| Crystal | Symmetry | System | Functional | V/N [Å3/atom] | measured |
|---|---|---|---|---|---|
| anatase titanium(IV) oxide | I4_1/amd | uniaxial strain ∥ [001]: -0.75% | GGA-PBE | 11.7 | unstrained TiO2 (I41/amd): volume = 11.36 Å³/atom (diffraction) |
| matlockite-type BaFCl | - | - | GGA-PBE | 23.9 | volume = 23.25 Å³/atom (diffraction) |